DFT results

CoAuIn in Imma; DFT (r2SCAN); volume 19.0 Å³/atom
ZrNb$_{3}$Ru in R3m; DFT-PBEsol; volume 17.1 Å³/atom
face-centered cubic palladium; DFT-PBEsol; volume 14.6 Å³/atom; vs measured: volume 14.75 Å³/atom (diffraction)
cotunnite-type calcium dihydride; DFT-PBEsol; volume 11.4 Å³/atom; vs measured: volume 12.25 Å³/atom (150 K, diffraction)
ZrOTe in P4/nmm; rev-vdW-DF2; volume 19.8 Å³/atom
TaNb$_{7}$N$_{12}$ in Pm; PET-OMAD-S (machine-learned potential); volume 9.8 Å³/atom
La$_{4}$Zn$_{2}$In in R$\bar{3}$m; DFT-PBEsol; volume 28.2 Å³/atom
MoCuRu$_{3}$Ni$_{3}$ in Pmm2; vdW-DF2; volume 14.0 Å³/atom
PtCu$_{4}$Ni$_{2}$ in P$\bar{1}$; DFT-PBEsol; volume 11.6 Å³/atom
HfPtGe in Pnma; HISS+SOC; volume 16.6 Å³/atom
YSc$_{2}$In$_{2}$N$_{5}$ in C2/m; DFT-PBEsol; volume 12.4 Å³/atom
BaAg$_{3}$In in I4mm; DFT (r2SCAN); volume 26.2 Å³/atom
Sn5SSe4 in I4/mmm; DFT (r2SCAN); volume 26.7 Å³/atom
In$_{3}$GaSe$_{4}$ in Pm$\bar{3}$m; MACE-MPA-0 (machine-learned potential); volume 25.2 Å³/atom
Rb$_{2}$Cd$_{2}$SSe$_{2}$ in C2/m; PET-OMAD-S+D3(BJ) (machine-learned potential); volume 28.7 Å³/atom
K$_{2}$MgGeS$_{4}$ in C2; hybrid DFT (HSE06); volume 26.7 Å³/atom
MgCuO2 in No. 123; MACE-MPA-0 (machine-learned potential); volume 9.6 Å³/atom
ZrCl$_{2}$Br$_{2}$ in P2/c; HSE06+D3(BJ); volume 29.3 Å³/atom
Ra$_{2}$SrPo$_{3}$ in P$\bar{3}$m1; DFT (r2SCAN); volume 47.1 Å³/atom
zirconium titanate (ZrTiO$_{4}$) in P$\bar{4}$2$_{1}$m; DFT-PBEsol; volume 11.5 Å³/atom
V$_{4}$AuSiB$_{2}$ in Amm2; r2SCAN+D3(BJ); volume 12.0 Å³/atom
Sr$_{2}$Pd$_{3}$ in Cmce; DFT-PBEsol; volume 22.7 Å³/atom
Zr$_{6}$Cu$_{2}$PN in C2/m; hybrid DFT (HSE06); volume 18.0 Å³/atom
YScN$_{2}$ in Pmmm; DFT (r2SCAN); volume 13.1 Å³/atom